First-principles data

Q: What does HSE06 give for Ga3In2P5 in #8 (under uniaxial strain of -1.2% in the [010] direction)?
A: The lattice constant a is 13.20 Å, the lattice constant b is 3.926 Å, the lattice constant c is 9.794 Å, the density is 4.440 g/cm³, the mean distance to the nearest neighbour is 2.399 Å and the shortest distance from P to its first shell of neighbours is 2.359 Å.

Q: What does PBEsol give for SmAsSe in P4/nmm (-2.4% biaxial strain in the (001) plane)?
A: The lattice constant a is 3.865 Å, the lattice constant c is 8.772 Å, the density is 7.711 g/cm³, the mean distance to the nearest neighbour is 2.805 Å, the shortest distance from Sm to its first shell of neighbours is 2.841 Å and the longest distance from Sm to its first shell of neighbours is 3.130 Å.

Q: What does r2SCAN give for Os2PO5 in #141 (under uniaxial strain of -1% in the [001] direction)?
A: The lattice constant a is 5.441 Å, the lattice constant c is 12.64 Å, the density is 8.723 g/cm³, the mean distance to the nearest neighbour is 1.738 Å, the shortest distance from P to its first shell of neighbours is 1.531 Å and the longest distance from P to its first shell of neighbours is 1.531 Å.

Q: What does r2SCAN give for alpha-MoB2 in #191?
A: The lattice constant a is 3.017 Å, the lattice constant c is 3.324 Å, the density is 7.451 g/cm³, the mean distance to the nearest neighbour is 1.964 Å, the shortest distance from B to its first shell of neighbours is 1.742 Å and the longest distance from B to its first shell of neighbours is 1.742 Å.
Experiment gives MoB2 (P6/mmm) a = 3.06 Å (AlB2 (C32) type, boron-deficient, near 70 at.% B, X-ray diffraction) and a density of 8 g/cm³ (hexagonal).

Task: estimate the r2SCAN result for AlTlCu2Se4 in #42.
Answer: lattice constant a 8.170 Å, lattice constant b 8.174 Å, lattice constant c 11.29 Å, density 5.940 g/cm³ and mean distance to the nearest neighbour 2.449 Å

Task: estimate the r2SCAN+D3(BJ) result for Ga2ZnSiO6 in #187 (4 GPa).
Answer: lattice constant a 3.116 Å, lattice constant c 11.90 Å, density 5.460 g/cm³, mean distance to the nearest neighbour 1.803 Å, shortest distance from Zn to its first shell of neighbours 1.799 Å and longest distance from Zn to its first shell of neighbours 1.799 Å

Task: estimate the r2SCAN result for ZrTi3Ge2 in Fmm2.
Answer: lattice constant a 5.166 Å, lattice constant b 9.053 Å, lattice constant c 8.815 Å, density 6.124 g/cm³, mean distance to the nearest neighbour 2.662 Å and shortest distance from Ge to its first shell of neighbours 2.583 Å

Q: What does r2SCAN give for Ni4SrBa3O8 in #44 (under uniaxial strain of -1% in the [001] direction)?
A: The lattice constant a is 5.692 Å, the lattice constant b is 9.509 Å, the lattice constant c is 9.002 Å, the density is 5.879 g/cm³, the mean distance to the nearest neighbour is 2.071 Å and the shortest distance from O to its first shell of neighbours is 1.875 Å.

Task: estimate the HSE06+D3 result for C7H6Cl4N2O2 in Cc (at 4 GPa).
Answer: lattice constant a 5.247 Å, lattice constant b 16.37 Å, lattice constant c 10.87 Å, density 2.077 g/cm³, mean distance to the nearest neighbour 1.262 Å and shortest distance from C to its first shell of neighbours 1.078 Å

Task: estimate the r2SCAN result for AuCsF4 in #123.
Answer: lattice constant a 4.288 Å, lattice constant c 6.405 Å, density 5.723 g/cm³ and mean distance to the nearest neighbour 2.248 Å

Q: What does PBEsol give for Al2CuCo3 in #156?
A: The lattice constant a is 2.604 Å, the lattice constant c is 11.92 Å, the density is 6.985 g/cm³, the mean distance to the nearest neighbour is 2.456 Å, the shortest distance from Cu to its first shell of neighbours is 2.520 Å and the longest distance from Cu to its first shell of neighbours is 2.604 Å.

Task: estimate the r2SCAN result for Ru2Mo in #12.
Answer: lattice constant a 9.967 Å, lattice constant b 2.728 Å, lattice constant c 6.459 Å, density 11.62 g/cm³, mean distance to the nearest neighbour 2.627 Å and β of the conventional cell 104.0 °

Q: What does HSE06+D3 give for C22H18N4O6S2 in #14 (under uniaxial strain of +1.5% in the [100] direction)?
A: The lattice constant a is 14.25 Å, the lattice constant b is 5.137 Å, the lattice constant c is 17.13 Å, the density is 1.593 g/cm³, the mean distance to the nearest neighbour is 1.199 Å and the shortest distance from O to its first shell of neighbours is 1.221 Å.
Experimentally, C22H18N4O6S2 (P21/c) has a = 14.149 Å (single crystal, 123 K, single-crystal X-ray diffraction, on the paper's own axes).

Q: What does HSE06 give for MgBaF4 in #63 (under uniaxial strain of +2% in the [010] direction)?
A: The lattice constant a is 4.160 Å, the lattice constant b is 14.82 Å, the lattice constant c is 5.734 Å, the density is 4.466 g/cm³, the mean distance to the nearest neighbour is 2.084 Å and the shortest distance from Ba to its first shell of neighbours is 2.615 Å.
Experimentally, unstrained MgBaF4 (Cmc21) has a density of 4.5 g/cm³.

Q: What does r2SCAN give for Sn3CdSe4 in #166?
A: The lattice constant a is 4.215 Å, the lattice constant c is 81.86 Å, the density is 6.205 g/cm³ and the mean distance to the nearest neighbour is 2.955 Å.

Q: What does r2SCAN give for Mo5Ta2Ti in #139 (under uniaxial strain of +0.8% in the [110] direction)?
A: The lattice constant a is 6.383 Å, the lattice constant c is 6.370 Å, the density is 11.38 g/cm³, the mean distance to the nearest neighbour is 2.750 Å, the shortest distance from Mo to its first shell of neighbours is 2.750 Å and the longest distance from Mo to its first shell of neighbours is 2.774 Å.